Calculated properties

We ran DFT-PBEsol on TlYGe<sub>2</sub>N<sub>4</sub> (I-4) and found that its volume per atom is 14.2 Å3/atom.
We ran PBE0 on cubic perovskite BaTiO<sub>3</sub> (under +2.25% shear between [110] and [001]) and found that its theoretical VBM–CBM gap is 3.85 eV. In the lab, unstrained BaTiO3 (Pm-3m) shows a band gap of 3.41 eV (thermal gap from high-temperature equilibrium conductivity (above 600 C), conductivity minimum vs PO2).
We ran AM05 on PbZnS<sub>2</sub> (R-3m) and found that its volume per atom is 20.7 Å3/atom.
We ran PBE+U on KCrV<sub>2</sub>O<sub>7</sub> (P2/c) and found that its volume per atom is 12.8 Å3/atom.
We ran DFT-PBE on CdZn<sub>5</sub>O<sub>6</sub> (P3m1) (+1% (0001) biaxial strain) and found that its volume per atom is 13.2 Å3/atom.
When Hf3Mo3C4Si2 (P-3m1) (on the lattice of Ti3Mo3C4Si2) is calculated with DFT-PBEsol, the theoretical VBM–CBM gap is 0.00 eV.
When NaYBi (I4/mmm) (-1.5% (001) biaxial strain) is calculated with revPBE, the theoretical VBM–CBM gap is 0.00 eV.
We ran rigid-ion Morse (force field) on GeSi3O8 (P312) (P312 order with 50% unlike pairs) and found that its total energy with respect to the P3-ordered phase is -0.058 meV atom⁻¹.
When Ga<sub>8</sub>SnGeO<sub>16</sub> (P-1) (-3% (010) biaxial strain) is calculated with HSE06@PBE, the theoretical VBM–CBM gap is 4.23 eV.
When Sn5CdO6 (Cm) is calculated with DFT-PBE, the conduction-band effective mass is 0.27 m₀.
When a nanosheet of ScSbSeTe<sub>2</sub> is calculated with HSE03 (remark: doubtful), the ionization potential is 4.65 eV.
We ran PET-OMAD-S (machine-learned potential) on PbGe7 (P3m1) (remark: without LO-TO splitting) and found that its highest Γ-point phonon frequency is 267 cm^-1.
We ran DFT-PBE on post-perovskite MgGeO<sub>3</sub> (Cmcm) (remark: doubtful: it includes the strain energy of another functional's geometry) and found that its E − E(C2/c) is 89.56 meV atom⁻¹.
When TiCrCN (P4/mmm) (using the TiHfCN cell parameters) is calculated with DFT-PBE, the net magnetic moment μ is 0.70 μB per atom.
We ran DFT-PBEsol on Ti<sub>3</sub>Ag<sub>5</sub> (P4/mmm) and found that its crystallographic density D<sub>x</sub> is 8.581 g/cm^3, its average nearest-neighbor distance is 2.788 angstrom, its length of lattice vector a is 3.368 angstrom, its cell parameter along the c axis is 11.65 angstrom and its Ag-site bond distance averaged over the first neighbor shell is 2.891 angstrom.
When δ2-MoN (ε_[0001] = -2.4%, uniaxial) is calculated with DFT-PBEsol, the volume per atom is 9.7 Å3/atom. When unstrained MoN (P63mc) is measured, the volume is 10.01 Å³/atom (diffraction).